compound	symmetry	method	remark	bulk elastic modulus [GPa]	experiment
hexagonal Mg1 Si1 Zn1	P-62m, no. 189	PBEsol	-	74	-
rhombohedral Mg1 O6 Sn2 W1	R3, no. 146	PET-OMat-S (machine-learned potential)	doubtful	75	-
orthorhombic Ba1 Ir1 Rh1	Imma, no. 74	PBEsol	-	132	-
Ba2Rh4Ge2AsP	Amm2	HSE06	-	81	-
monoclinic Mg1 Na2 Sn1 Te4	P2/m, no. 10	PBEsol	-	32	-
Cr6O	P-31m	PBEsol	-	272	-
Sc4PSb3	Cmmm	PBEsol	-	79	-
tetragonal Ag2 Ni3 Zn1	P4/mmm, no. 123	HSE06	doubtful: it relaxed to a cell whose proportions differ from the given one's by over 8%	136	-
orthorhombic ordered BaRu₂GeAs₀.₅P₀.₅	Amm2, no. 38	PET-OMAD-S (machine-learned potential)	-	73	-
tetragonal Ag3 Ge1 S4	I-42m, no. 121	PBEsol	-	69	-
fluorite-type mercury(II) fluoride	-	r2SCAN	-	107	bulk modulus 94.4 GPa (powder, high-pressure X-ray diffraction)
Fe6SiGe2	P-62m	PBEsol	-	195	-
orthorhombic In1 N4 Sc2 Y1	Pmmm, no. 47	PET-OMat-S (machine-learned potential)	-	170	-
tetragonal Cu1 Si2 Ti1	P4/nmm, no. 129	PBEsol	-	146	-
BaCu2Si2N	I4/mmm	PBEsol	-	105	-
cubic Ga1 Lu1 Ni4	F-43m, no. 216	PBEsol	-	165	-
tetragonal La2 N1 Sc1 Sn1	P4/mmm, no. 123	PET-OMAD-S (machine-learned potential)	-	76	-
Cs2RbRhCl6	Fm-3m	PET-MAD-S 1.6 (machine-learned potential)	-	20	-
PtCu2Al	F-43m	HSE06	-	166	-
orthorhombic Mo3 Pt1 Ti4	Pmmm, no. 47	PBEsol	-	197	-
rhombohedral Hg5 Mg2 S1 Te6	R3m, no. 160	PET-OMat-S (machine-learned potential)	-	34	-
monoclinic ordered Cd₀.₂₅Hg₀.₂₅Zn₀.₅Te₀.₅Se₀.₅	Cm, no. 8	PBEsol	-	50	-
orthorhombic Fe1 Nb5	Cmmm, no. 65	MACE-MPA-0 (machine-learned potential)	-	194	-
Li2BeSi	F-43m	PBEsol	-	66	-
triclinic Al1 Ga1 Mg1 Se3 Te1	P1, no. 1	PBEsol	-	34	-
cubic Ag1 Sc1 Zn2	F-43m, no. 216	HISS	-	89	-
tetragonal Cs2 Nb1 O4 Rb1	I-42m, no. 121	SevenNet-0 (machine-learned potential)	-	23	-
orthorhombic Ga1 In5 P6	C222, no. 21	PBEsol	-	69	-
trigonal Hf1 Se7 Te1 W3	P3m1, no. 156	rVV10	-	47	-
hexagonal Ni1 Ru3	P-6m2, no. 187	PET-OMat-S (machine-learned potential)	-	263	-
Sr4Sn2Si3Ge	Cm	PBEsol	-	47	-
orthorhombic C3 Mo1 Nb1 W1	Amm2, no. 38	PET-MAD-S 1.6 (machine-learned potential)	-	280	-